Calculated properties

[r2SCAN+SOC] Ti₈Al in #139, Ti-site Ta (next to 2 Al and 10 Ti), 1 of 24 replaced (remark: doubtful: it includes the strain energy of another functional's geometry): ΔE_sub = 0.1 eV
[HSE06] AgCuGa₂TeSe₃ in #1: avg. distance from Se to its 4 NNs = 2.501 Å
[mBEEF] α-cristobalite BeF2 in P41212, O substituting for F, 1 in 16: total spin magnetic moment of the cell = 1 μ_B, largest single-site spin moment (m_max) = 0.772 μ_B
[PBEsol] FePd₂Ni in #10, neutral Ni-on-Pd antisite (next to 2 Fe, 4 Ni and 6 Pd), periodic cell with 32 atoms: average nearest-neighbor outward relaxation at the defect site = -0.041 Å, largest atomic shift in the host crystal = 0.054 Å
[r2SCAN] NbWMo₁₄ in #123, neutral H interstitial defect, pure-element reservoirs, 32-atom supercell: E_form = 0.5 eV
[vdW-DF2] Mo₂N₃ (010) surface in #8, 8.5 Å thick film: theoretical VBM–CBM gap = 0.0 eV
[HSE06] W4Pt5Cu in P4/mmm, (110) surface, 7.7 Å film (remark: doubtful: it includes the strain energy of another functional's geometry): surface energy σ = 2.7 J/m^2
[HSE06] EuCd2Sb2 in P-3m1, (0001) surface, 22.3 Å film (remark: doubtful): theoretical VBM–CBM gap = 0.4 eV [expt.: bulk EuCd2Sb2 (P-3m1): band gap 0.52 eV (4 K, infrared transmission edge)]
[r2SCAN] TiB in #63: E_f = -0.9 eV/atom [expt.: TiB (Pnma): formation enthalpy -160.25 kJ/mol (298 K)]
[r2SCAN] Cd₈SeTe₇ in #42, Te-site Sb (site 1 of 3), with 7.14% antimony: lattice constant a = 9.151 Å, lattice constant b = 18.32 Å, c lattice constant = 13.10 Å, average distance from the impurity site to the 4 nearest atoms = 2.772 Å, ΔV/V (per-atom volumes) = -0.184 %
[r2SCAN] Ti₂Ru₃Ga in #164, neutral Ti-on-Ga antisite, periodic cell with 36 atoms: largest atomic shift in the host crystal = 0.061 Å
[HSE06] Sn₆AsTe₃S₂ in #12, Sn-site Ga (site 1 of 2), 1 of 18 replaced: N(E) within ~0.4 eV of E_F = 0.290 states/eV per atom
[PET-OMAD-S (machine-learned potential)] TiNb4Ge3 in I4/mcm: elastic stiffness constant C44 = 68.94 GPa, polycrystalline Poisson's ratio ν (Hill average) = 0.272, v_L (polycrystal) = 5.856 km/s, S-wave velocity of the polycrystalline material = 3.277 km/s, Θ_D (elastic) = 430.4 K
[EV93] Zr₂BiAs in #194: N(E) within ~0.4 eV of E_F = 0.350 states/eV per atom
[HSE06] K₂HN₃C₃O₃ in #63, C-site As (site 2 of 2), 1 of 6 replaced: lattice constant a = 13.65 Å, lattice constant b = 6.684 Å, c lattice constant = 7.270 Å, average distance from the impurity site to the 3 nearest atoms = 1.761 Å, ΔV/V (per-atom volumes) = 7.563 %
[N12] SrAuZnSi₂ (100) surface in #119, 6.4 Å thick film: theoretical VBM–CBM gap = 0.0 eV
[rVV10] Pd5Sn7 in I4mm, neutral O interstitial, 36-atom cell, Sn-rich (remark: doubtful: it includes the strain energy of another functional's geometry): E_form = -1.5 eV
[r2SCAN+D3(BJ)] P₂Se₃ in #12: E_f = 0.0 eV/atom
[PET-MAD-S 1.6 (machine-learned potential)] Zr5AlC2 in P-6m2, Zn substituting for Al, 1 in 4: ΔE_sub = 0.6 eV
[LDA] Ba2Ag2NiO2Se2 in I4/mmm, Sb substituting for Se, 1 in 8: N(E) within ~0.4 eV of E_F = 0.639 states/eV per atom, spin polarisation in the vicinity of the Fermi level = -47.65 %, total spin magnetic moment of the cell = 4.815 μ_B, largest single-site spin moment (m_max) = 1.107 μ_B
[PET-OMat-S (machine-learned potential)] ScZrRuCo in #216: v_L (polycrystal) = 5.488 km/s, S-wave velocity of the polycrystalline material = 2.855 km/s, Θ_D (elastic) = 374.2 K
[r2SCAN] ScNi₆P₄ in #187, neutral Ni-on-P antisite (9-fold site), pure-element reservoirs, 33-atom supercell (remark: doubtful: it includes the strain energy of another functional's geometry): E_form = 2.4 eV
[SCAN+rVV10] AlSnS₂ (112̄0) surface in #166, 6.9 Å thick film: N(E) within ~0.2 eV of E_F = 0.203 states/eV per atom
[PBEsol+D3(BJ)] CuAgAs₂O₄ in #1 (remark: doubtful: it includes the strain energy of another functional's geometry): E_f = -0.7 eV/atom
[SOGGA] paramontroseite VO₂: N(E) within ~0.4 eV of E_F = 0.520 states/eV per atom, spin polarisation in the vicinity of the Fermi level = 88.23 %, largest single-site spin moment (m_max) = 1.022 μ_B
[PBEsol+DMFT] LiRuO₃ (112̄0) surface in #167, 5.1 Å thick film: largest lasting magnetic moment of any d shell in the paramagnetic regime = 0.721 μ_B, largest instantaneous d-shell magnetic moment = 1.811 μ_B, QP mass enhancement = 1.702
[HSE06] BaMgS2 in Pmmn, (001) surface, 9.4 Å film: electron affinity = 1.8 eV
[HSE06] SrZnGa in P63/mmc, (11-20) surface, 4.5 Å film: theoretical VBM–CBM gap = 0.0 eV
[HSE06] Al5PSb4 in I-4 (remark: doubtful: it includes the strain energy of another functional's geometry): E_f = -0.4 eV/atom
[HISS] Sr₂Rh₄InAs₃ in #21, Rh-site Au (site 2 of 3), 1 of 12 replaced: N(E) within ~0.4 eV of E_F = 0.375 states/eV per atom
[sX-LDA] Zr2Rh2Ag in P4/mbm (remark: doubtful): N(E) within ~0.2 eV of E_F = 0.744 states/eV per atom
[PBEsol] AuSn₂Bi (112̄0) surface in #166, 4.2 Å thick film: theoretical VBM–CBM gap = 0.0 eV